Simulation summary

trigonal ordered CdS0.5Se0.5 [#156]; HSE06@PBE; calculated band gap 1.4 eV
S1 Se1 W1, 2D slab; PBE0@PBE; calculated band gap 3.0 eV
tetragonal Cu1 Si2 Zr1 [#129], biaxial ε∥ = -3%, (001) plane; DFT (PBE) (remark: without LO-TO splitting); highest zone-center phonon frequency 368 cm-1
GaAlBi2 [P-4m2]; SevenNet-0 (machine-learned potential) (remark: without LO-TO splitting); highest zone-center phonon frequency 258 cm-1
hafnium(IV) oxide, 2D slab; PET-MAD-S 1.6 (machine-learned potential); lowest optical phonon at the zone centre (negative if imaginary) 272.0 cm⁻¹
cubic strontium titanium trioxide, +1.5% strain applied along the [001] axis; rigid-ion Morse (force field); volume 12 Å³/atom; vs measured: unstrained SrTiO3 (Pm-3m): volume 11.85 Å³/atom (diffraction)
rhombohedral Ag6 Mo1 O8 Si1 [#146], biaxial ε∥ = +1.5%, (10-10) plane; DFT (PBE); mean electron effective mass 0.57 m_e
CoNiSi2 [P21], -1% uniaxial strain along [100]; PET-OMAD-S (machine-learned potential); volume 11 Å³/atom
Heusler LiRhGa2; DFT (PBE); calculated band gap 0.0 eV; vs measured: band gap 0 eV (a metal, no gap)
Na2PtH6 [Fm-3m], +2% biaxial strain in the (001) plane; DFT (PBEsol) (remark: without LO-TO splitting); highest zone-center phonon frequency 2112 cm-1
cubic dimagnesium stannide, +4.5% shear, axes [001] and [110]; optB88-vdW; density of states within about 0.2 eV of the Fermi level 0.090 states/eV per atom; shear stress 1.440 GPa
hexagonal Al1 B2 Sb3 [#187]; PBE+D3(BJ); density 5.227 g/cm³; mean distance to the nearest neighbour 2.238 Å; lattice constant a 3.700 Å; lattice constant c 22.18 Å; mean distance from the Sb site to its 3 nearest neighbours 2.368 Å